{"formula": "TiP₂S₆", "sg": "Fdd2", "xc": "HSE06", "computed Eg (direct) [eV]": 2.32}
{"formula": "BaPS4", "sg": "P-1", "xc": "r2SCAN+rVV10", "total magnetic moment per atom [μ_B/atom]": 0.0}
{"formula": "palladosilicide (Pd₂Si)", "xc": "r2SCAN", "heat of formation [eV/atom]": -0.7, "measured": "formation enthalpy = -240.2 kJ/mol"}
{"formula": "MgCuSn", "sg": "F-43m", "xc": "r2SCAN", "total magnetic moment per atom [μ_B/atom]": 0.0}
{"formula": "ZnBeS2", "sg": "P3m1", "xc": "r2SCAN", "total magnetic moment per atom [μ_B/atom]": 0.0}
{"formula": "LiCu", "sg": "Pm3̄m", "xc": "r2SCAN+rVV10", "mass density [g/cm³]": 4.81, "cohesion energy [eV/atom]": 2.76, "total density of states (TDOS) at EF [per eV per atom]": 0.296}
{"formula": "W7Mo2Ge", "sg": "R-3m", "xc": "r2SCAN", "volume per atom [Å³/atom]": 16}
{"formula": "NaIO₃", "sg": "Pnma", "xc": "r2SCAN+rVV10", "volume per atom [Å³/atom]": 14, "measured": "volume = 14.94 Å³/atom (diffraction)"}
{"formula": "Ni₂Ga₂Ge", "sg": "P3̄m1", "xc": "r2SCAN", "mass density [g/cm³]": 8.00, "E_hull (compound itself excluded from the hull) [meV atom⁻¹]": 52, "cohesion energy [eV/atom]": 4.06, "total density of states (TDOS) at EF [per eV per atom]": 0.28}
{"formula": "ATS-structured SiO₂ at a temperature of 340 K and a pressure of 6 bar", "xc": "PBE-D3(BJ)", "energy with respect to the quartz polymorph [kJ/mol per T]": 10.2}
{"formula": "NaLi₂Sb", "sg": "Fm3̄m", "xc": "r2SCAN+rVV10", "heat of formation [eV/atom]": -0.7}
{"formula": "Ca2HgTh3N4", "sg": "R-3m", "xc": "r2SCAN", "total magnetic moment per atom [μ_B/atom]": 0.0}
{"formula": "BiCuS₂", "sg": "P3m1", "case": "element: Cu, temperature: 600, vacancies: 0", "xc": "PET-MAD corrected by r2SCAN, by classical dynamics", "Cu diffusion activation energy Ea (pristine crystal, MD with a DFT-corrected MLIP) [eV]": 0.41}
{"formula": "GaSb grown at 480 °C with anion share 0.7, incorporating 10% GaAs and 10^19.3 beryllium atoms per cm³", "xc": "r2SCAN", "common logarithm of the number of holes per cubic centimeter": 19.30, "acceptor transition level relative to the VBM [eV]": 0.0110, "chemical-potential supersaturation [eV]": -0.423}
{"formula": "WS₂ grown at 1100 °C (anion share 0.75) with Nb at a doping level of 10^20.6 cm⁻³", "xc": "HSE06 with charged-cell correction", "acceptor transition level relative to the VBM [eV]": 0.177}
{"formula": "(001) La₂CuGaSi surface", "sg": "Imm2", "xc": "r2SCAN", "surface formation energy [J/m²]": 0.8}